When Al1 Bi2 Fe1 O6 [C2/m, monoclinic] (at 4 gigapascals) is calculated with GGA-PBEsol, the volume per atom is 10.8 A^3/atom.

When WZ aluminum arsenide (ε_biax = +3% in the (0001) plane) is calculated with GW (G0W0@PBE), the calculated band gap is 1.76 eV. Experimentally, unstrained AlAs (F-43m) has a band gap of 2.16 eV.